Computed values

| formula | symmetry | case | experimental value | method | remark | result |
|---|---|---|---|---|---|---|
| Mg3Si2GeN3P3 | No. 157 | - | - | DFT (PBEsol) | - | mass density 2.904 g cm⁻³; average nearest-neighbor distance 1.954 Å; unit cell dimension a 6.080 Å; unit-cell parameter c 6.014 Å; nearest-neighbor distance averaged over Ge atoms 1.815 Å; nearest-neighbor distance averaged over Si atoms 1.684 Å |
| In4TeSe2S | - | nanosheet | - | DFT (PBE) | doubtful | electron affinity 4.55 eV |
| YS | Immm | - | - | DFT (PBE) | - | electronic density of states near the Fermi level (within about 0.4 eV) 0.416 states/eV per atom |
| BiSb3S4Br4 | No. 6 | - | - | PBE+D4 | doubtful: it includes the strain energy of another functional's geometry | alloy formation enthalpy from the Pnma parent compounds SbSBr and BiSBr 0.88 meV per atom |
| HfSnSi2O8 | No. 119 | substitutional Ga on the Si site (site 2 of 2), substituted fraction x = 1/6 | - | DFT (PBEsol) | - | substitutional energy 5.46 eV |
| Sb4Se3Te3(010) surface | No. 12 | thickness t = 4.1 Å | bulk Sb2Se1.5Te1.5 (alloy): optical gap 0.09 eV (optical properties) | r2SCAN meta-GGA | - | calculated E_gap 1.61 eV |
| C40 chromium disilicide(0001) surface | - | thickness t = 10.6 Å | CrSi2 (P6222): work function 3.7 eV | r2SCAN meta-GGA | doubtful | workfunction 4.23 eV |
| NaPt3B | No. 191 | neutral B vacancy, 30-atom supercell, referenced to the pure elements | - | DFT (PBE) | doubtful: it includes the strain energy of another functional's geometry | E_form 1.64 eV |
| alpha-tin(II) selenide | No. 62 | substitutional Al on the Sn site, 12.5% Al doping | - | DFT-LDA | - | total magnetization of the cell 1 μB; largest on-site spin moment 0.538 μB |
| GeSb2Te4 | R3m | sheet, 1 layer | - | MACE-MPA-0 (machine-learned potential) | doubtful: it includes the strain energy of another functional's geometry | heat of formation -0.13 eV/atom |
| TiAlSi | No. 43 | - | - | r2SCAN meta-GGA | - | volume 15.2 Å^3/atom |
| rutile stannic oxide(001) surface | - | thickness t = 6.4 Å | SnO2 (rutile, P42/mnm): ionisation energy 8.5 eV | PBE0@PBE | - | ionization energy 8.74 eV |